Simulation summary

crystal & symmetry & case & theory & computed E_gap [eV] & experiment \\
\hline
ε-gallium(II) telluride & - & sheet, thickness of 3 layers & PBE+rVV10L & 0.58 & GaTe (C2/m): band gap 1.67 eV (nanostructure, 4 layers, room-temperature photoluminescence peak) \\
Mo₂Nb(100) surface & No. 69 & 6.4 Å thick film & WC & 0.00 & - \\